Simulation summary

Within r²SCAN, ω-niobium (ε = +3% along [1-100], all other strain components zero) is found to have an average nearest-neighbor distance ⟨dNN⟩ of 2.666 Å, a minimum first-shell coordination distance d_min of Nb of 2.666 Å and a distance from Nb to its farthest first-shell neighbor of 3.197 Å. KRhF6 (R-3, #148) was studied in r²SCAN, where its average nearest-neighbor distance ⟨dNN⟩ equals 1.972 Å and its cell parameter along the c axis equals 15.43 Å. In the lab, it shows a = 7.406, c = 7.271 Å (single crystal, 158 K, single-crystal XRD). Within r²SCAN, ordered Mg0.5Zn0.5O (Cmmm, #65) (biaxially strained by +1% in the (001) plane, cell otherwise fixed) is found to have an average nearest-neighbor distance ⟨dNN⟩ of 1.959 Å, a minimum first-shell coordination distance d_min of O of 1.948 Å and a distance from O to its farthest first-shell neighbor of 2.020 Å. Within r²SCAN, Ag2HgGeTe4 (I-42m, #121) (biaxially strained by +1.5% in the (100) plane, cell otherwise fixed) is found to have an average nearest-neighbor distance ⟨dNN⟩ of 2.718 Å, a minimum first-shell coordination distance d_min of Ag of 2.797 Å and a distance from Ag to its farthest first-shell neighbor of 2.797 Å. Within r²SCAN, Mg3Mn3Se4Te2 (P3m1, #156) (at the lattice parameters of Mg3Zn3Se4Te2) is found to have an average nearest-neighbor distance ⟨dNN⟩ of 2.542 Å and a Mn-site bond length averaged over the 4 nearest neighbours of 2.595 Å. Within PBEsol, ordered BaS0.25Se0.75 (R-3m, #166) (at the lattice parameters of Pb4SSe3) is found to have an average nearest-neighbor distance ⟨dNN⟩ of 3.016 Å and a Ba-site bond length averaged over the 6 nearest neighbours of 3.026 Å. HfIrCu (Cmcm, #63) (biaxially strained by -2.25% in the (010) plane, cell otherwise fixed) was studied in r²SCAN, where its average nearest-neighbor distance ⟨dNN⟩ equals 2.567 Å, its minimum first-shell coordination distance d_min of Hf equals 2.674 Å and its distance from Hf to its farthest first-shell neighbor equals 3.284 Å. NiPtF6 (R-3) (+1.5% biaxial strain in the (10-10) plane, other dimensions held) was studied in HSE06, where its average nearest-neighbor distance ⟨dNN⟩ equals 1.945 Å, its minimum first-shell coordination distance d_min of Pt equals 1.935 Å and its distance from Pt to its farthest first-shell neighbor equals 1.937 Å. Rb2AuI (P4/mmm, #123) (at the lattice parameters of Rb2AuBr) was studied in HSE06, where its average nearest-neighbor distance ⟨dNN⟩ equals 3.608 Å and its I-site bond length averaged over the 8 nearest neighbours equals 3.668 Å. Ba2In3Sn (Cm, #8) (at the lattice parameters of Sr2In3Sn) was studied in r²SCAN, where its average nearest-neighbor distance ⟨dNN⟩ equals 3.121 Å and its Ba-site bond length averaged over the 16 nearest neighbours equals 3.795 Å. Within HSE06, scandium oxide (Sc2O3) (P63/mmc, #194) (at the lattice parameters of In2O3) is found to have an average nearest-neighbor distance ⟨dNN⟩ of 2.121 Å and a mean distance between the Sc site and its first-shell neighbors of 2.171 Å. Ti2MoS5Se (Cm, #8) (at the lattice parameters of W2MoS5Se) was studied in r2SCAN+D3(BJ), where its average nearest-neighbor distance ⟨dNN⟩ equals 2.399 Å and its Ti-site bond length averaged over the 6 nearest neighbours equals 2.410 Å. A15 V3Ge (ε = -1.5% along [001], all other strain components zero) was studied in PBEsol, where its average nearest-neighbor distance ⟨dNN⟩ equals 2.384 Å, its minimum first-shell coordination distance d_min of V equals 2.305 Å and its distance from V to its farthest first-shell neighbor equals 2.884 Å. Within r²SCAN, cesium strontium fluoride (CsSrF3) (R3c, #161) (at the lattice parameters of CsBaF3) is found to have an average nearest-neighbor distance ⟨dNN⟩ of 2.652 Å and a Sr-site bond length averaged over the 6 nearest neighbours of 2.498 Å. lanthanum fluoride selenide (LaSeF) (P4/nmm, #129) (at the lattice parameters of YSeF) was studied in r²SCAN, where its average nearest-neighbor distance ⟨dNN⟩ equals 2.625 Å and its La-site bond length averaged over the 4 nearest neighbours equals 2.482 Å. Within r²SCAN, MgCdZn4Se2Te4 (C222) (+2.4% shear strain between [100] and [010]) is found to have an average nearest-neighbor distance ⟨dNN⟩ of 2.595 Å, a minimum first-shell coordination distance d_min of Zn of 2.512 Å and a distance from Zn to its farthest first-shell neighbor of 2.643 Å. Within PBEsol, YAgSe2 (P3m1, #156) (at the lattice parameters of YAgS2) is found to have an average nearest-neighbor distance ⟨dNN⟩ of 2.530 Å and a mean distance between the Se site and its first-shell neighbors of 2.651 Å. Within PBEsol, YZn (Cmcm, #63) (at the lattice parameters of YAl) is found to have an average nearest-neighbor distance ⟨dNN⟩ of 2.874 Å and a Zn-site bond length averaged over the 2 nearest neighbours of 2.705 Å. Within r2SCAN+D3(BJ), ZrPt2S2Se4 (P3m1, #156) (applied [11-20]–[1-100] shear of +3%) is found to have an average nearest-neighbor distance ⟨dNN⟩ of 2.507 Å, a minimum first-shell coordination distance d_min of S of 2.415 Å and a distance from S to its farthest first-shell neighbor of 2.569 Å. NaLiAgBi (F-43m, #216) (at the lattice parameters of NaLiAgSb) was studied in PBEsol, where its average nearest-neighbor distance ⟨dNN⟩ equals 2.938 Å and its Bi-site bond length averaged over the 8 nearest neighbours equals 2.938 Å. Within PBEsol, PdSnS2 (R-3m, #166) (at the lattice parameters of PdSnSe2) is found to have an average nearest-neighbor distance ⟨dNN⟩ of 2.686 Å and a S-site bond length averaged over the 6 nearest neighbours of 2.757 Å. In2Ga2AlP5 (I-4m2, #119) (at the lattice parameters of In2Ga2AlAs5) was studied in r²SCAN, where its average nearest-neighbor distance ⟨dNN⟩ equals 2.502 Å and its P-site bond length averaged over the 4 nearest neighbours equals 2.532 Å. HgSiAsH (P3m1, #156) (at the lattice parameters of HgSiPH) was studied in r2SCAN+rVV10, where its average nearest-neighbor distance ⟨dNN⟩ equals 2.065 Å and its As-site bond length averaged over the 3 nearest neighbours equals 2.306 Å. Cs2MgPbSe4 (I-42m, #121) (at the lattice parameters of Cs2MgPbTe4) was studied in HSE06, where its average nearest-neighbor distance ⟨dNN⟩ equals 2.953 Å and its Se-site bond length averaged over the 2 nearest neighbours equals 2.691 Å. CdPbF6 (R-3, #148) was studied in r²SCAN, where its average nearest-neighbor distance ⟨dNN⟩ equals 2.095 Å, its cell parameter along the c axis equals 15.33 Å and its Pb-site bond length averaged over the 6 nearest neighbours equals 2.077 Å. SnV2O6 (C2/c, #15) (at the lattice parameters of SnNb2O6) was studied in r²SCAN, where its average nearest-neighbor distance ⟨dNN⟩ equals 1.761 Å and its V-site bond length averaged over the 6 nearest neighbours equals 1.990 Å. strontium selenide (SrSe) (R3m, #160) (at the lattice parameters of SrS) was studied in HSE06, where its average nearest-neighbor distance ⟨dNN⟩ equals 3.013 Å and its Se-site bond length averaged over the 6 nearest neighbours equals 3.029 Å. HfGe3O8 (P2/m, #10) (at the lattice parameters of HfTi3O8) was studied in r²SCAN, where its average nearest-neighbor distance ⟨dNN⟩ equals 1.963 Å and its Ge-site bond length averaged over the 6 nearest neighbours equals 1.958 Å. Within HSE06, KRhSe2 (P-3m1, #164) (at the lattice parameters of KRhS2) is found to have an average nearest-neighbor distance ⟨dNN⟩ of 2.605 Å and a Se-site bond length averaged over the 3 nearest neighbours of 2.449 Å. RbAgNa2SeS (Imm2, #44) (at the lattice parameters of RbKNa2SeS) was studied in r²SCAN, where its average nearest-neighbor distance ⟨dNN⟩ equals 2.760 Å and its Ag-site bond length averaged over the 9 nearest neighbours equals 3.587 Å. CuYTe2 (R3m, #160) (at the lattice parameters of CuInTe2) was studied in r²SCAN, where its average nearest-neighbor distance ⟨dNN⟩ equals 2.720 Å and its Y-site bond length averaged over the 4 nearest neighbours equals 2.909 Å. barium disilicide (BaSi2) (P6/mmm, #191) (biaxially strained by -3% in the (11-20) plane, cell otherwise fixed) was studied in r²SCAN, where its average nearest-neighbor distance ⟨dNN⟩ equals 2.683 Å, its minimum first-shell coordination distance d_min of Ba equals 3.377 Å and its distance from Ba to its farthest first-shell neighbor equals 3.429 Å.